First-principles data

| Formula | Symmetry | Case | Functional | Remark | Result | lab value |
|---|---|---|---|---|---|---|
| Al$_{3}$Ir$_{2}$RuSc$_{3}$ | P$\bar{6}$2m | -3.6% uniaxial strain along [0001] | DFT-LDA | - | average volume per atom 15.7 Å3/atom | - |
| rutile WO$_{2}$ | - | +1% biaxial strain in the (100) plane | r²SCAN | - | lattice parameter c 2.713 Å; mass density 10.68 g/cm^3; ⟨d$_{NN}$⟩ 1.972 Å; shortest W–neighbor distance in the first coordination shell 1.972 Å; d$_{max}$ from W to its first coordination shell 2.057 Å; out-of-plane strain normal to (100) -1.145 % | unstrained WO2 (monoclinic, P21/c): density = 10.8 g/cm³ (298 K) |
| Sc$_{2}$Ba$_{2}$O$_{5}$ | C2/m | - | HSE | - | calculated lowest direct bandgap 5.419 eV | - |
| SrSiF6 | R-3 | - | GGA-PBEsol | - | E$_{f}$ -3.54 eV/atom | - |
| Ni$_{2}$Co$_{3}$ | P4/mmm | +0.75% biaxial strain in the (110) plane | HSE | - | DOS near E$_{F}$ (about ±0.2 eV) 0.407 states/eV per atom; near-E$_{F}$ spin polarization -50.26 %; largest local magnetic moment (spin contribution) 2.125 Bohr magnetons | - |
| CO$_{2}$ | P4$_{2}$/mnm | at 4 GPa | rev-vdW-DF2 | - | modulus of rigidity (Hill average) 10.25 GPa; polycrystalline Young's modulus (Hill) 27.68 GPa; elastic tensor component C$_{11}$ 34.20 GPa; elastic tensor component C$_{12}$ 30.01 GPa; elastic tensor component C$_{13}$ 26.08 GPa | CO2 (solid, Pa-3) at ambient pressure: Young's modulus = 13.12 GPa (80 K) |
| IrN$_{2}$ | P2$_{1}$/c | - | r²SCAN | doubtful: the differences between the cells may be largely numerical noise or rounding | electron effective mass m* 1.48 m_0 | - |
| SrMg2Zn6 | Immm | - | HSE | - | calculated energy band gap 0.00 eV | - |
| 2H-WTe$_{2}$ | - | +1.5% uniaxial strain along [11-20] | MN12-SX | - | calculated lowest direct bandgap 1.281 eV; median optical transition energy 3.933 eV | - |
| NiCo$_{7}$Ir$_{2}$ | P3m1 | at 10 GPa | GGA-PBEsol | - | DOS near E$_{F}$ (about ±0.2 eV) 1.087 states/eV per atom; near-E$_{F}$ spin polarization -13.47 %; largest local magnetic moment (spin contribution) 1.648 Bohr magnetons | - |
| Sb$_{4}$S$_{3}$Se$_{2}$Te | P3m1 | - | r2SCAN+D3(BJ) | - | E$_{f}$ -0.26 eV/atom | - |
| TiMgF$_{6}$ | P$\bar{3}$1c | -1.5% uniaxial strain along [0001] | GGA-PBEsol | - | energy difference ΔE with respect to the unstrained lattice 0.847 meV per atom; uniaxial normal stress (compression negative) -1.402 GPa | - |
| monoclinic NbTe$_{2}$ | C2/m | +4.5% biaxial strain in the (010) plane | MS-B86bl | - | average volume per atom 29.2 Å3/atom | unstrained NbTe2 (C2/m): volume = 26.20 Å³/atom (diffraction) |
| Pb$_{4}$SSe$_{2}$Te | Imma | Imma order with 46% unlike pairs | HSE | - | mass density 7.931 g/cm^3; ⟨d$_{NN}$⟩ 3.075 Å; lattice parameter a 8.787 Å; cell parameter along the b axis 8.789 Å; lattice parameter c 12.43 Å | - |
| C$_{14}$H$_{12}$O$_{8}$S$_{4}$ | P$\bar{1}$ | - | r2SCAN+D3(BJ) | - | average volume per atom 11.0 Å3/atom | volume = 11.43 Å³/atom (100 K, diffraction) |
| rhombohedral S | R-3 | -2.25% biaxial strain in the (11-20) plane, other dimensions held | HSE06+D3 | - | threshold energy for strong absorption (10 per micrometer) 4.292 eV; 589 nm reflectivity 14.66 %; index of refraction n for 589 nm light 2.241; extinction coefficient k at 589 nm 0.000; index of refraction n for 193 nm light 2.043; extinction coefficient k at 193 nm 0.929 | unstrained S (α, orthorhombic, Fddd): refractive index = 2.0377 (at 589 nm, orthorhombic) |